| Formula | Symmetry | Case | Method | Result | observed |
|---|---|---|---|---|---|
| Mo4S7Se | P3m1 | at 3 GPa | PBE+D3(BJ) | lattice constant a 3.137 Å; lattice constant c 23.57 Å; density 5.681 g/cm³; mean distance to the nearest neighbour 2.400 Å; shortest distance from Mo to its first shell of neighbours 2.383 Å; longest distance from Mo to its first shell of neighbours 2.506 Å | - |
| Rb4SnO4 | #2 | - | GGA-PBE | lattice constant a 6.908 Å; lattice constant b 6.915 Å; lattice constant c 10.26 Å; density 4.088 g/cm³; mean distance to the nearest neighbour 2.374 Å; shortest distance from Rb to its first shell of neighbours 2.809 Å | a = 6.773, b = 6.776, c = 10.122 Å (diffraction, on the paper's own axes) |
| Se5Te | C2 | +1.5% biaxial strain in the (010) plane | PBE+D3(BJ) | lattice constant a 12.87 Å; lattice constant b 4.030 Å; lattice constant c 7.249 Å; density 5.550 g/cm³; mean distance to the nearest neighbour 2.495 Å; shortest distance from Te to its first shell of neighbours 2.675 Å | - |
| ordered Sn0.25Ge0.5Si0.25O2 | #143 | - | GGA-PBE | lattice constant a 5.289 Å; lattice constant c 9.374 Å; density 3.072 g/cm³; mean distance to the nearest neighbour 1.715 Å; shortest distance from Si to its first shell of neighbours 1.619 Å; longest distance from Si to its first shell of neighbours 1.638 Å | - |
| cubic CsSnI3 | Pm-3m | -1.6% biaxial strain in the (111) plane | GGA-PBEsol | lattice constant a 6.136 Å; density 4.549 g/cm³; mean distance to the nearest neighbour 3.311 Å; shortest distance from Cs to its first shell of neighbours 4.285 Å; longest distance from Cs to its first shell of neighbours 4.393 Å; strain normal to the (111) plane 2.090 % | unstrained CsSnI3 (α, cubic perovskite, Pm-3m): a = 6.219 Å (high-temperature phase, stable above 426 K) |
| Co5Pd3 | #12 | -4.5% [010] uniaxial strain | GGA-PBEsol | lattice constant a 8.527 Å; lattice constant b 2.487 Å; lattice constant c 9.116 Å; density 10.69 g/cm³; mean distance to the nearest neighbour 2.473 Å; shortest distance from Pd to its first shell of neighbours 2.487 Å | - |
| BaSrIn4As4 | P-3m1 | - | GGA-PBE | lattice constant a 4.347 Å; lattice constant c 18.58 Å; density 5.375 g/cm³; mean distance to the nearest neighbour 2.861 Å | - |
| SnPbZrNbO6 | P4mm | at 5 GPa | r²SCAN | lattice constant a 4.056 Å; lattice constant c 8.311 Å; density 7.359 g/cm³; mean distance to the nearest neighbour 2.080 Å; mean distance from the Sn site to its 12 nearest neighbours 2.880 Å | - |
| K2Fe3Ge5O14 | #2 | - | PBE+U | lattice constant a 6.171 Å; lattice constant b 7.116 Å; lattice constant c 7.837 Å | - |
| BeVMn | #40 | (001)-plane biaxial strain: +1.5% | GGA-PBEsol | lattice constant a 7.384 Å; lattice constant b 7.796 Å; lattice constant c 4.425 Å; density 5.991 g/cm³; mean distance to the nearest neighbour 2.317 Å; shortest distance from Mn to its first shell of neighbours 2.190 Å | - |
| delta3-MoN | - | (0001)-plane biaxial strain: -0.75% | r²SCAN | lattice constant a 5.706 Å; lattice constant c 5.665 Å; density 9.145 g/cm³; mean distance to the nearest neighbour 2.140 Å; shortest distance from Mo to its first shell of neighbours 2.124 Å; longest distance from Mo to its first shell of neighbours 2.220 Å | unstrained MoN (hexagonal): density = 9.18 g/cm³ (theoretical density); unstrained MoN (hexagonal, N superlattice, P63mc): a = 5.725, c = 5.608 Å |
| Bi2ScAlO6 | #123 | 4 GPa | GGA-PBE | lattice constant a 3.936 Å; lattice constant c 7.725 Å; density 8.127 g/cm³; mean distance to the nearest neighbour 2.067 Å; shortest distance from Bi to its first shell of neighbours 2.710 Å; longest distance from Bi to its first shell of neighbours 2.806 Å | - |